{"compound": "AsPTiZr", "space_group": "P-6m2, #187", "method": "r²SCAN", "computed bandgap energy [eV]": 0.00}
{"compound": "BaO14Sr4U3", "space_group": "Cmce, #64", "method": "HSE", "computed bandgap energy [eV]": 3.98}
{"compound": "AlMg2S8Ti3", "space_group": "R-3m, #166", "method": "HSE", "computed bandgap energy [eV]": 1.37}
{"compound": "Br2ScSe2", "space_group": "P-1, #2", "method": "r2SCAN+rVV10", "computed bandgap energy [eV]": 1.32}
{"compound": "Rb4Cu3Br10", "space_group": "I4/mmm", "method": "r2SCAN+rVV10", "computed bandgap energy [eV]": 0.00}
{"compound": "AgI4KMn", "space_group": "I-4, #82", "method": "HSE", "computed bandgap energy [eV]": 3.61}
{"compound": "Y2TiVO6", "space_group": "P21/c", "method": "r2SCAN+U", "computed bandgap energy [eV]": 0.94}
{"compound": "AtNTh", "space_group": "P4/nmm, #129", "method": "HSE", "computed bandgap energy [eV]": 3.53}
{"compound": "Cs4La3CeTe8", "space_group": "R-3m", "method": "r2SCAN+rVV10", "computed bandgap energy [eV]": 1.05}
{"compound": "CdI2-type VI2", "space_group": "P-3m1", "method": "HSE", "computed bandgap energy [eV]": 3.72}
{"compound": "C12H10Cl2CsN2O4", "space_group": "P-1", "method": "HSE", "computed bandgap energy [eV]": 0.77}
{"compound": "In2Se5", "space_group": "C2/m, #12", "method": "HSE", "computed bandgap energy [eV]": 1.53}
{"compound": "gadolinium oxyhydroxide (GdO(OH))", "space_group": "P2_1/m, #11", "method": "HSE", "computed bandgap energy [eV]": 5.51}
{"compound": "B5Be6Ca3FO16", "space_group": "P6_3/m, #176", "method": "HSE", "computed bandgap energy [eV]": 7.73}
{"compound": "LiPa2Rb3S6", "space_group": "C2/m, #12", "method": "HSE", "computed bandgap energy [eV]": 2.19}
{"compound": "CrTa2", "space_group": "Cmcm, #63", "method": "r²SCAN", "computed bandgap energy [eV]": 0.00}
{"compound": "(UO2)2(C2O4)(OH)2·2H2O", "space_group": "P-1", "method": "r2SCAN+rVV10", "computed bandgap energy [eV]": 2.46}
{"compound": "manganese disulfide (MnS2)", "space_group": "P2_1/c, #14", "method": "HSE", "computed bandgap energy [eV]": 1.66, "measured": "MnS2 (Pa-3): band gap 2.0 eV (approximate value quoted from Zhou et al.)"}
{"compound": "Ba2O9Re2Sr", "space_group": "R-3m, #166", "method": "r²SCAN", "computed bandgap energy [eV]": 0.00}
{"compound": "AsBePSn", "space_group": "Cc, #9", "method": "HSE", "computed bandgap energy [eV]": 1.39}
{"compound": "MnNiSe3", "space_group": "R-3, #148", "method": "HSE", "computed bandgap energy [eV]": 0.00}
{"compound": "Ag2CeRb2Te4", "space_group": "C2/m, #12", "method": "HSE", "computed bandgap energy [eV]": 0.71}
{"compound": "Nb6Ta2Zr", "space_group": "C2/m, #12", "method": "r²SCAN", "computed bandgap energy [eV]": 0.00}
{"compound": "As3Cu3Sm2", "space_group": "Pnma, #62", "method": "HSE", "remark": "4f levels left out", "computed bandgap energy [eV]": 0.00}
{"compound": "TeY2", "space_group": "Pnma, #62", "method": "HSE", "computed bandgap energy [eV]": 0.00}
{"compound": "AlS7VY3", "space_group": "P6_3, #173", "method": "HSE", "computed bandgap energy [eV]": 2.43}
{"compound": "CeClO3Ti", "space_group": "C2/m, #12", "method": "HSE", "computed bandgap energy [eV]": 2.59}
{"compound": "AsIn2LiSe2", "space_group": "I-4m2, #119", "method": "HSE", "computed bandgap energy [eV]": 1.46}
{"compound": "Mg3PtO2(BO3)2", "space_group": "C2/m", "method": "HSE", "computed bandgap energy [eV]": 4.09}
{"compound": "Hf3Ni2Ru", "space_group": "P4/mmm, #123", "method": "r²SCAN", "computed bandgap energy [eV]": 0.00}
{"compound": "As2LaLi3", "space_group": "P-3m1, #164", "method": "HSE", "computed bandgap energy [eV]": 0.87}
{"compound": "C8H8ClCuN2", "space_group": "P-1, #2", "method": "HSE", "computed bandgap energy [eV]": 4.35}